With LDA, we obtain for Hf4Co2NiPd [Pmm2, No. 25] ((2+2) SL) a density of states within about 0.4 eV of the Fermi level of 0.734 states/eV per atom.
Calculations on Lu2BiO2 [I4/mmm, No. 139] with r²SCAN yield a density of states within about 0.4 eV of the Fermi level of 0.110 states/eV per atom.
Calculations on Hf2O [P-3m1, No. 164] with RPA@r2SCAN yield a formation energy of -1.81 eV/atom.
Calculations on CaNiPdGeSi [P4/nmm, No. 129] ((1+1) SL) with HSE06 yield a formation energy of -0.68 eV/atom.
With HISS, we obtain for CaF2-type nickel disilicide a volume of 12.7 Å³/atom. Measurements on it find a volume of 13.17 Å³/atom (diffraction).
Calculations on ordered Ba0.5Sr0.5Mg0.5Zn0.5Si [Pmm2, No. 25] ((1+1) SL) with GGA-PBEsol yield a reflectance at 589 nm of 54.85 %, an extinction coefficient at 589 nm of 3.175, a refractive index at 193 nm of 0.675 and an extinction coefficient at 193 nm of 1.775.
With r²SCAN, we obtain for NiAuAg2 [R3m, No. 160] a density of 12.42 g/cm³, a mean distance to the nearest neighbour of 2.702 Å, a lattice constant a of 2.836 Å, a lattice constant c of 27.14 Å and a mean distance from Ni to its 12 nearest neighbours of 2.748 Å.
Calculations on ordered In0.5Ga0.5P0.5Sb0.5 [P2221, No. 17] with r²SCAN yield an onset of strong absorption (10 per μm) of 1.582 eV, a reflectance at 589 nm of 34.36 %, a refractive index at 589 nm of 3.671, an extinction coefficient at 589 nm of 0.744, a refractive index at 193 nm of 1.112 and an extinction coefficient at 193 nm of 2.426.
With r²SCAN, we obtain for chalcopyrite copper aluminum telluride an electron effective mass of 0.14 m_e.
With r2SCAN+rVV10, we obtain for CrHfCN [I-4m2] (1 + 1 superlattice) a formation energy of -0.96 eV/atom.
Calculations on alpha-manganese(II) selenide [Fm-3m, No. 225] with HSE06 (remark: not the ground state) yield a theoretical band gap of 1.04 eV. As measured, it has a band gap of 2.5 eV (NaCl type).
Calculations on Ag3Al [Pmmn] with r²SCAN yield a density of 8.750 g/cm³, a mean distance to the nearest neighbour of 2.829 Å, a lattice constant a of 4.624 Å, a lattice constant b of 5.737 Å, a lattice constant c of 5.016 Å and a mean distance from Ag to its 12 nearest neighbours of 2.868 Å. Experimentally, Ag3Al (Mn type (cP20), P4332) has a density of 8.7 g/cm³.
With HSE06, we obtain for Al (aluminium) [Cmcm, No. 63] a density of states within about 0.4 eV of the Fermi level of 0.336 states/eV per atom.
Calculations on LaAlTeSe [P1, No. 1] ((2+2) SL) with PET-OMAD-S (machine-learned potential) yield a shear modulus (Hill average) of 28.47 GPa, a Young's modulus (Hill average) of 72.20 GPa, a Poisson's ratio (Hill average) of 0.268, a longitudinal speed of sound in a polycrystal of 3.907 km/s, a transverse speed of sound in a polycrystal of 2.200 km/s and an elastic Debye temperature of 245.1 K.
Calculations on Li4AgAuSb2 [P-4m2, No. 115] ((2+2) SL) with LDA yield a formation energy of -0.52 eV/atom.
With r²SCAN, we obtain for Ag2SnAsSe2S2 [P1] (2 + 2 superlattice) a density of 5.801 g/cm³, a mean distance to the nearest neighbour of 2.487 Å, a lattice constant a of 4.001 Å, a lattice constant b of 7.009 Å, a lattice constant c of 12.99 Å and a mean distance from Se to its 6 nearest neighbours of 2.877 Å.